| crystal | symmetry | system | functional | computed band gap [eV] | experiment |
|---|---|---|---|---|---|
| NaGeNO | Pca2₁, orthorhombic | - | r²SCAN | 3.50 | - |
| ThPdSn | F-43m | - | HSE | 0.54 | - |
| C14 SrMg2 | P63/mmc | - | PBEsol+D3(BJ)+U | 0.00 | - |
| Cu₂GaAlO₄ | P3̄m1, trigonal | - | GGA-PBE | 1.39 | CuAl0.5Ga0.5O2 (alloy, R-3m): band gap 2.84 eV (optical absorption) |
| CrMoN₂ | P3m1, trigonal | - | GGA-PBE | 0.00 | - |
| Cs2TiCl6 | Fm-3m | - | r2SCAN+rVV10 | 2.56 | Cs2TiCl6 (Fm-3m): optical gap 2.54 eV (film, optical absorption onset) |
| TiRuIrAl | P4mm, tetragonal | +3.6% biaxial strain in the (110) plane, other dimensions held | GGA-PBE | 0.00 | - |
| SrEuAl₈ | Cmmm, orthorhombic | - | GGA-PBE | 0.00 | - |